DFT results

Compound, Space group, Case, measured, Theory, Remark, Result
TiSe₂O₆, R3, "vanadium incorporated on the titanium sublattice, site fraction 1/4", -, r2SCAN+D3(BJ), -, a 4.879 Å; average distance from the dopant site to its 6 nearest neighbors 1.925 Å; relative change in volume per atom -1.098 %
LaPS, Pnma, "Ge_P center, site fraction 1/8", -, PBEsol+D3, doubtful, total magnetic moment per cell 0.248 Bohr magnetons; largest local magnetic moment (spin contribution) 0.082 Bohr magnetons
NiCo₅ (101̄0) surface, P6̄2m, 3.7 Å thick layer, -, PBEsol, -, magnetic moment per atom 1.66 μ_B/atom
Nb₃HfCa₄N₈, R3̄m, "neutral Vac_N center (next to 3 Ca and 3 Nb), 32-atom supercell", -, HSE06, -, DOS within ~0.4 eV of E_F 0.251 states/eV per atom
Ga₂ZnY₃, P3̄m1, -, -, HSE06, doubtful: it includes the strain energy of another functional's geometry, enthalpy of formation -0.60 eV per atom
AlGaNSb, Cc, "neutral Vac_N center, 40-atom supercell, elemental reference states", -, r2SCAN+D3(BJ)-ATM, -, energy of formation 2.31 eV
YSc4In2N7, C2/m, "Lu substituting for Sc (site 1 of 2), 25% Lu", -, PBEsol, -, calculated largest energy gap near the Fermi level 0.821 eV; calculated HOMO-LUMO gap 0.821 eV
LaNa₂O₆I, R3̄, "Ba_La center, site fraction 1/7", -, DD-RSH-CAM, "doubtful: the k-mesh, or the interpolation on it, may be too coarse", calculated largest energy gap near the Fermi level 5.559 eV
SnIn₃ (1 1 1) surface, Pm3̄m, 5.4 Å thick layer, -, PBEsol, doubtful, WF 4.09 eV
Y2CF2, -, "(11-20) film, about 7 Å thick (on the ordered crystal's own axes), with Sc for the outermost Y", -, HSE06, -, calculated smallest direct gap 2.532 eV
La₄SbP₂Se, P2/m, "neutral Se_P center (site 1 of 2), 32-atom supercell", -, PBEsol, -, DOS within ~0.4 eV of E_F 0.339 states/eV per atom
BaRuP, P4/nmm, "(101) surface, 7.4 Å film", -, optB88-vdW, doubtful: it includes the strain energy of another functional's geometry, E_surf 0.97 J m⁻²
FeRuTiGe (1 1 0) surface, F4̄3m, 4.2 Å thick layer, -, r2SCAN, doubtful, E_surf 2.02 J m⁻²
Si₂GeN₄ (0 1 0) surface, P2₁/m, 7.4 Å thick layer, -, rev-vdW-DF2, -, EA 4.99 eV
Hf4InN3, P63/mmc, "C substituting for N (site 2 of 2), 1 in 18", -, HSE06, -, ΔE_sub 0.80 eV
CrCu₂Se₄, P4̄2m, "two-dimensional crystal, 2 monolayers", -, HSE06, -, calculated bandgap 0.90 eV
Ni₂MoSi₂ (1 0 0) surface, P4/mbm, 6.7 Å thick layer, -, HSE06, doubtful: it includes the strain energy of another functional's geometry, E_surf 2.54 J m⁻²
HfTiTaPd, P4mm, "(110) surface, 11.4 Å film", -, LDA, -, WF 3.90 eV
NiIr₇, Fm3̄m, "Pt_Ni center, site fraction 1/4", -, HSE06, doubtful: it includes the strain energy of another functional's geometry, ΔE_sub 0.79 eV
NiFe₃B₂, Fmm2, -, -, PBEsol, -, V/N 8.7 Å³ per atom
TiY₅N₆, C2/m, -, -, r2SCAN, -, DOS within ~0.4 eV of E_F 0.167 states/eV per atom
Rh₄MgGe₆, I4̄2m, -, -, r2SCAN+SOC, -, DOS within ~0.4 eV of E_F 0.205 states/eV per atom
rock-salt thulium antimonide (0 0 1) surface, -, 12.2 Å thick layer, -, PBEsol+U+SOC, "doubtful: the run may have ended in a false, metastable or unconverged electronic or spin state", magnetic moment per atom 0.87 μ_B/atom
Hf₃Sc₅N₈, R3̄m, "B_N center (next to 3 Hf and 3 Sc), site fraction 1/16", -, HSE06, -, DOS within ~0.4 eV of E_F 0.137 states/eV per atom
AgMg₂Ca₃, P4/mmm, "neutral Vac_Ca center (13-fold site), 24-atom supercell", -, r2SCAN, -, DOS within ~0.4 eV of E_F 0.710 states/eV per atom
InTi₄GeC₂ (112̄0) surface, P6̄m2, 4.6 Å thick layer, -, r2SCAN, -, E_surf 2.31 J m⁻²
Ni₂Ru₄LuY₅, I4/mmm, -, -, r2SCAN, -, V/N 19.2 Å³ per atom
Zn₂RuHf₃ (1 1 0) surface, P4/mmm, 9.1 Å thick layer, -, PBEsol, -, DOS within ~0.2 eV of E_F 0.734 states/eV per atom
Zn₃Pt, Pm3̄m, "Cu_Pt center, site fraction 1/8", -, optB88-vdW, -, DOS within ~0.4 eV of E_F 0.295 states/eV per atom
GaAl₃N₃P, Pm, -, -, SevenNet-l3i5 (machine-learned potential), -, incompressibility 141 GPa
LaMnO₃ (lanthanum manganite), Pnma, -, "a = 5.542, b = 5.732 Å (orthorhombic perovskite, on the paper's own axes)", r2SCAN, -, a 5.540 Å; unit cell dimension b 7.828 Å; cell length c 5.543 Å
GaIn₅P₃As₃, Pm, "neutral Vac_In center (site 4 of 5), 24-atom supercell", -, r2SCAN+SOC, -, calculated largest energy gap near the Fermi level 0.449 eV; calculated HOMO-LUMO gap 0.000 eV